DFT results

Compound, Symmetry, measured, Theory, Volume [A^3/atom]
NdPbGe, Cmcm, -, r2SCAN meta-GGA, 26.9
LuScSb2, P-3m1, -, r2SCAN+rVV10, 27.1
Co2Ni5In, I4/mmm, -, r2SCAN meta-GGA, 11.7
calcium ferrite-type CaAl2O4, -, CaAl2O4 (P21/c): volume 12.76 Å³/atom (diffraction), r2SCAN+rVV10, 9.3
Zr2VCo2IrGeBi2, Imm2, -, r2SCAN meta-GGA, 18.7
Ti6Sn2O, P-3m1, -, r2SCAN meta-GGA, 16.1
Ti3AlN, Cmcm, -, r2SCAN meta-GGA, 13.8
CuMgInTe3, Cm, -, r2SCAN+rVV10, 31.0
ScNb2C2, R-3m, -, r2SCAN meta-GGA, 13.6
Y5TaWO12, P-1, -, r2SCAN meta-GGA, 13.3
FeTi16V7O40, P-1, -, r2SCAN+U, 10.7
CaIrSi, Pnma, -, r2SCAN meta-GGA, 17.8